First-principles data

cadmium zinc oxide CdZn2O3 (Cm, no. 8) | DFT-LDA (remark: doubtful: the gap is so narrow that the bands may be crossed or inverted) | computed lowest direct band-gap energy E_dir: 0.118 eV
intermetallic SrPt5 (P6/mmm, no. 191) | MACE-MPA-0 (machine-learned potential) | average volume per atom: 19 Å³ per atom [observed: volume = 18.35 Å³/atom (diffraction)]